DFT results

crystal	symmetry	system	functional	remark	ΔE_f [eV/atom]	expt.
Co4Ni3Pt3	No. 65	-	DFT-HSE06	doubtful: it includes the strain energy of another functional's geometry	-0.3	-
NbFeNiGa	No. 119	-	DFT-r2SCAN	-	-0.1	-
Ti6C2N	No. 136	-	DFT-r2SCAN	-	-1.0	-
Y3RuIn3Ge2	P-62m	-	PET-OMAD-S (machine-learned potential)	-	-0.7	-
Rb2PBr5	I4mm	-	DFT-r2SCAN	-	-1.3	-
ZrPd5In4	P4/mmm	-	DFT-HSE06	doubtful: it includes the strain energy of another functional's geometry	-0.7	-
In3P2Sb	Cmc21	-	DFT-HSE06	-	-0.3	-
Sn2SSe	No. 26	-	rev-vdW-DF2	-	-0.5	-
NbRh2Zn	No. 139	-	DFT (LDA)	doubtful: it includes the strain energy of another functional's geometry	-0.5	-
Ag2AlGaSTe3	No. 1	-	DFT-HSE06	-	-0.5	-
Hf4IrAs	No. 124	-	PET-OMat-S (machine-learned potential)	-	-0.7	-
K2NiF6	Fm-3m	-	r2SCAN+rVV10	-	-2.5	formation enthalpy = -1963 kJ/mol (at 298 K, by solution calorimetry)
Sb6S2Se2Te5	No. 12	free-standing 2D crystal, 1 layer	DFT (LDA)	doubtful: it includes the strain energy of another functional's geometry	-0.1	-
BaSr2Au3Zn6Ga3	No. 42	-	DFT-r2SCAN	-	-0.5	-
SrMg4AgZn2	No. 166	-	DFT-HSE06	-	-0.1	-
InAl3O6	Cm	-	DFT (LDA)	doubtful: it includes the strain energy of another functional's geometry	-2.9	-
SnSiGeSe6	C2	-	PBEsol+D3(BJ)	doubtful: it includes the strain energy of another functional's geometry	-0.2	-
Sc6CuSe2	No. 189	-	MACE-MPA-0 (machine-learned potential)	-	-0.7	-
BaCaNi4Ge2	No. 187	-	DFT-r2SCAN	-	-0.4	-
ZrAu2Al	No. 225	-	DFT-HSE06	doubtful: it includes the strain energy of another functional's geometry	-0.6	-
Sc5PtIn4	No. 123	-	DFT-PBEsol	-	-0.6	-
chalcopyrite ZnGeAs2	-	-	DFT (LDA)	doubtful: it includes the strain energy of another functional's geometry	-0.1	formation enthalpy = -73.2 kJ/mol
TaRhCu2Ni2	No. 44	-	MACE-MPA-0 (machine-learned potential)	-	-0.2	-
SrScSn	No. 129	-	DFT-r2SCAN	-	-0.7	-